Calculated properties

| Compound | Space group | Case | Theory | Remark | Result | expt. |
|---|---|---|---|---|---|---|
| Sn₂CoFeLa₆ | I4mm | -3% uniaxial strain along [100] | r²SCAN | - | density of states within about 0.2 eV of the Fermi level 0.577 states/eV per atom | - |
| Cs₃AlF₆ (caesium hexafluoroaluminate) | I4/mmm | - | r2SCAN0 | - | calculated smallest direct gap 8.976 eV | - |
| Li₃VO₄ (trilithium vanadate) | P2/c | - | r²SCAN | - | volume 8.4 Å³ per atom | Li3VO4 (Pmn21): volume 10.65 Å³/atom (diffraction) |
| Y₄CGa₂ | I4/mmm | - | N12-SX | - | calculated band gap 0.00 eV | - |
| GaNiPdMn | I4̄m2 | - | PET-OMat-S (machine-learned potential) | - | bulk modulus 136 GPa | - |
| Ni₃PtCo₄ | C2/m | -2.25% biaxial strain in the (100) plane | mBEEF | - | density of states within about 0.2 eV of the Fermi level 0.953 states/eV per atom; spin polarisation near the Fermi level -67.48 %; largest spin moment on one atom 1.944 μB | - |
| hcp indium metal | - | - | PET-OMAD-S (machine-learned potential) | doubtful | energy relative to the I4/mmm structure 10.58 meV/atom | - |
| YPt₂B₂C (yttrium platinum borocarbide) | I4/mmm | -2% uniaxial strain along [001] | r²SCAN | - | volume 12.7 Å³ per atom | - |